Computed values

[r2SCAN] HfAuAl (F-43m): theoretical band gap = 0.81 eV
[MS-B86bl] Cu4Hg2SiGeS8 (Pm), +1% uniaxial deformation along [100]: theoretical band gap = 0.46 eV
[r2SCAN-L] Ba2BiSbO2Te3 (Cm): theoretical band gap = 1.16 eV
[HISS] MoSeTe (P-3m1): theoretical band gap = 0.00 eV
[vdW-DF-cx] MgGa2 (R32): theoretical band gap = 0.00 eV
[optB88-vdW] Ca2Au2AsBi (P3m1): theoretical band gap = 0.00 eV
[HSE06] Y3InN (Pm-3m), constrained to the Sc3InN lattice: theoretical band gap = 0.00 eV
[HSE06] HfVF6 (Fm-3m), constrained to the HfNbF6 lattice: theoretical band gap = 4.16 eV
[PBEsol] K2InLiTeSe (I212121) (remark: doubtful: the gap is so narrow that the bands may be crossed or inverted): theoretical band gap = 0.11 eV
[HSE03] TiAlH6 (R-3), constrained to the CrAlH6 lattice (remark: doubtful: the run may have ended in a false, metastable or unconverged electronic or spin state): theoretical band gap = 0.00 eV
[MS-PBEl] Mg2SnSe4 (I-42m): theoretical band gap = 2.21 eV
[CAM-B3LYP] ZnSnP2 (P-4m2), +0.8% (001) biaxial strain: theoretical band gap = 3.71 eV; vs lab value: ZnSnP2 (chalcopyrite, I-42d): band gap = 1.45 eV (300 K, direct, undoped)
[DD-r2SCANH] Hf2PtS4Se2 (P3m1): theoretical band gap = 1.29 eV
[HSE06] Na2SnGeCl6 (R3): theoretical band gap = 4.64 eV
[TASK] wurtzite ZnS (P63mc), pressure: 2 GPa: theoretical band gap = 4.04 eV; vs lab value: ZnS (2H, P63mc) at ambient pressure: band gap = 3.91 eV (2 K, gap at Gamma)
[EV93] Al3NP2 (P3m1): theoretical band gap = 0.48 eV
[LDA] RaMg2TeS2 (Immm), constrained to the RaMg2SeS2 lattice: theoretical band gap = 1.26 eV
[HSE06] Ta2W2Ru (C2/m): theoretical band gap = 0.00 eV
[v2-sregTM] Y2Ni2Te (P-6m2): theoretical band gap = 0.00 eV
[HSE06] Co2MnNiB2 (Fmm2), strained +1.5% in shear between [001] and [100]: theoretical band gap = 0.00 eV
[revTPSS] Hf2WB2 (P4/mbm): theoretical band gap = 0.00 eV
[PBEsol] Zr4AgCu (P4/mmm): theoretical band gap = 0.00 eV
[GW (G0W0@r2SCAN)] SrCaO4 (C2/m): theoretical band gap = 5.40 eV
[HSE06] VW2N3 (P-62c): theoretical band gap = 0.00 eV
[r2SCAN] TiNi4Au (F-43m): theoretical band gap = 0.00 eV
[LDA] TiNb2RuN2 (Imm2), constrained to the TiMo2RuN2 lattice: theoretical band gap = 0.00 eV
[TPSSh] Zn4SSe2Te (I-4): theoretical band gap = 2.16 eV
[HSE06@PBE] cadmoselite (CdSe), pressure: 2 GPa: theoretical band gap = 1.48 eV; vs lab value: CdSe (hexagonal, P63mc) at ambient pressure: band gap = 1.7 eV
[PBEsol] ordered Mg0.2Zn0.8O (I-4): theoretical band gap = 1.12 eV; vs lab value: Mg0.2Zn0.8O (wurtzite, P63mc): band gap = 3.58 eV (film, 300 K, UV-Vis transmittance and reflectance)
[HSE06] InNbO4 (F-43m): theoretical band gap = 6.02 eV
[HISS+SOC] Ba2ZrSnO6 (Fm-3m): theoretical band gap = 7.08 eV; vs lab value: BaZr0.5Sn0.5O3 (alloy, Pm-3m): band gap = 4.2 eV (UV-vis diffuse reflectance at room temperature)
[B1WC] ordered Cd0.6Zn0.4Te (I-4m2): theoretical band gap = 1.58 eV; vs lab value: Cd0.6Zn0.4Te (alloy, F-43m): band gap = 1.84 eV (film, 4.5 K, exciton photoluminescence plus binding energy)